Computed values

| crystal | space group | lab value | method | remark | B/G ratio | longitudinal sound velocity [km/s] | transverse sound velocity [km/s] | mean sound velocity vm [km/s] | characteristic Debye temperature Θ [K] | κL,min [W/m·K] |
|---|---|---|---|---|---|---|---|---|---|---|
| MnCo2Ga4 | P4/mmm | - | r2SCAN | metallic, and in good metals electrons carry most of the heat | 1.65 | 5.04 | 2.92 | 3.24 | 403 | 1.1 |
| DyAgSi | P-62m, hexagonal | - | r2SCAN | metallic, and in good metals electrons carry most of the heat | 1.61 | 4.60 | 2.68 | 2.98 | 328 | 0.76 |
| Ba2Ti6O13 | C2/m, monoclinic | - | r²SCAN+U | - | 1.96 | 6.96 | 3.83 | 4.27 | 543 | 1.5 |
| Y2ScZn6 | P6/mmm | - | r2SCAN | metallic, and in good metals electrons carry most of the heat | 1.53 | 4.92 | 2.91 | 3.22 | 359 | 0.84 |
| SrIrPtAl2 | P4/nmm, tetragonal | - | r2SCAN | metallic, and in good metals electrons carry most of the heat | 2.49 | 4.31 | 2.20 | 2.47 | 274 | 0.67 |
| Ca3Si4 | P6_3/m, hexagonal | - | r2SCAN | - | 1.38 | 6.96 | 4.23 | 4.67 | 494 | 1.1 |
| W2OsB2 | Pnnm, orthorhombic | - | r2SCAN | metallic, and in good metals electrons carry most of the heat | 2.14 | 5.86 | 3.14 | 3.51 | 467 | 1.4 |
| Mg2MnRh5B2 | P4/mbm, tetragonal | - | r2SCAN | metallic, and in good metals electrons carry most of the heat | 2.05 | 6.00 | 3.26 | 3.64 | 463 | 1.3 |
| Y4Fe4Al | C2/m, monoclinic | - | r2SCAN | metallic, and in good metals electrons carry most of the heat | 2.19 | 4.51 | 2.40 | 2.68 | 290 | 0.68 |
| BaGe3 | I4/mmm, tetragonal | Debye temperature 266 K (polycrystal, calorimetric, normal-state heat capacity) | r2SCAN | metallic, and in good metals electrons carry most of the heat | 1.31 | 3.98 | 2.45 | 2.70 | 276 | 0.58 |
| IrPtZn4Ge2 | P-6m2, hexagonal | - | r2SCAN | metallic, and in good metals electrons carry most of the heat | 3.21 | 4.36 | 2.05 | 2.30 | 274 | 0.75 |
| YCr6Ge6 | Amm2 | - | r2SCAN | metallic, and in good metals electrons carry most of the heat | 1.05 | 5.31 | 3.44 | 3.77 | 447 | 1.1 |